Task: estimate the HSE06 result for monoclinic NaBiTiO<sub>4</sub> (space group P2/c).
Answer: calculated direct band gap 3.61 eV

Task: estimate the HSE06 result for hexagonal Ba2IrNbO6 (space group P6_3mc, #186).
Answer: calculated direct band gap 3.30 eV, calculated E<sub>g</sub>^SOC 3.05 eV, density 8.02 g/cm³ and energy relative to competing phases 9 meV per atom

Task: estimate the r²SCAN+rVV10 result for W6MoSe6S8 (space group R3).
Answer: calculated direct band gap 1.32 eV

Task: estimate the r2SCAN result for CrZr15O7N17 (space group P1).
Answer: calculated direct band gap 0.80 eV

Task: estimate the HSE06 result for Pt2In2O7 (space group Fd-3m).
Answer: calculated direct band gap 3.82 eV and calculated E<sub>g</sub>^SOC 3.58 eV

As measured, KTaN2 (Pbca) has a band gap of 2.5 eV (powder, diffuse reflectance).
Q: What does HSE06 give for KTaN2 (space group Pbca)?
A: The calculated direct band gap is 3.75 eV and the calculated E<sub>g</sub>^SOC is 3.71 eV.

Q: What does HSE06 give for orthorhombic LiMgGeO<sub>2</sub>(BO<sub>3</sub>) (space group Pbam)?
A: The calculated direct band gap is 5.77 eV.

Task: estimate the HSE06 result for orthorhombic Ba<sub>2</sub>SmGaS<sub>5</sub> (space group Ima2) (remark: 4f levels left out).
Answer: calculated direct band gap 2.83 eV and calculated E<sub>g</sub>^SOC 2.82 eV

Task: estimate the HSE06 result for monoclinic LiAgGa<sub>2</sub>O<sub>4</sub> (space group Pc).
Answer: calculated direct band gap 2.85 eV and calculated E<sub>g</sub>^SOC 2.57 eV

Experiment gives GaTaO4 (P2/c) a band gap of 4.61 eV (powder, diffuse reflectance).
Task: estimate the HSE06 result for GaTaO4 (space group I41md).
Answer: calculated direct band gap 4.03 eV and calculated E<sub>g</sub>^SOC 4.03 eV

Q: What does HSE06 give for monoclinic Ba<sub>3</sub>Sr<sub>6</sub>Mg<sub>6</sub>Cu<sub>6</sub>As<sub>4</sub>P<sub>8</sub> (space group C2/m)?
A: The calculated direct band gap is 1.61 eV, the calculated E<sub>g</sub>^SOC is 1.10 eV, the density is 4.36 g/cm³ and the energy relative to competing phases is 29 meV per atom.

Q: What does HSE06 give for Ba2Ca3Si2N6 (space group C2/c)?
A: The calculated direct band gap is 3.07 eV and the calculated E<sub>g</sub>^SOC is 2.80 eV.